DFT results

MnS in I-4m2 by LDA (VWN) -> harmonic average of the effective mass of holes over crystal directions 1.052 m₀, largest atomic spin magnetic moment 3.948 Bohr magnetons; vs experimental value: MnS (Fm-3m): ordered moment 4.54 μB (powder, for Mn, 4.2 K, neutron diffraction)
SrCaLa2CoTe2O12 in R3 by PBEsol (remark: doubtful: the gap is so narrow that the bands may be inverted) -> conduction-band effective mass 3.94 m₀
TiO₂ (titania) in No. 92 by PBEsol -> softest optical mode frequency at q = 0 (negative if unstable) 20.92 cm⁻¹, direction-averaged optical dielectric constant 3.226, orientationally averaged refractive index in the long-wavelength limit 1.796, birefringence Δn (ne − no) 0.000; vs experimental value: TiO2 (anatase, I41/amd): refractive index 2.5612 (at 589.3 nm); TiO2 (phase not stated): size of the birefringence 0.287 (single crystal); TiO2 (rutile, P42/mnm): electronic permittivity 7
ordered Sn₁.₅Ge₀.₅C₅ in No. 160 by PET-MAD-S 1.6 (machine-learned potential) -> softest optical mode frequency at q = 0 (negative if unstable) 25.61 cm⁻¹
ordered ZrTe₀.₅Se₀.₅ in No. 38 by N12 -> electronic DOS in a window of about ±0.4 eV centered on the Fermi energy 0.449 states/eV per atom
AgSn₂Sb in No. 166, -0.5% biaxial strain parallel to (0001) by LDA -> electronic DOS in a window of about ±0.2 eV centered on the Fermi energy 0.414 states/eV per atom, mean Fermi speed 9.724 10⁵ m/s, energy relative to the unstrained structure 0.223 meV atom⁻¹, average in-plane normal stress (+ tensile, − compressive) -0.202 GPa
Hf2Al2C3 in C2/m by r2SCAN -> E_f -0.54 eV per atom
AgAuN2O6 in P2, at 8 GPa by PBEsol -> a-axis lattice constant 3.971 Å, lattice parameter b 4.762 Å, unit-cell parameter c 6.057 Å, ρ 6.218 g/cc, mean nearest-neighbour (NN) spacing 1.463 Å, shortest N–neighbor distance in the first coordination shell 1.262 Å
ordered Mg₀.₅Cd₀.₅Zn₂Rh₄Si in No. 139, shear strain of +3% between the [001] and [100] directions by PBEsol -> electronic DOS in a window of about ±0.4 eV centered on the Fermi energy 0.345 states/eV per atom, energy relative to the unstrained structure 4.050 meV atom⁻¹, stress in shear 3.217 GPa
SrAuIn in Pnma, +0.75% biaxial strain in the (001) plane by HSE06 -> V/N 26.8 Å3/atom
Ga₃Al₃P₂Sb₄ in No. 8 by PET-OMAD-S (machine-learned potential) (remark: without LO-TO splitting) -> maximum zone-center phonon frequency (no LO-TO splitting) 397 cm⁻¹
PbMgYTaO₆ in No. 216 by PBEsol -> E_f -2.57 eV per atom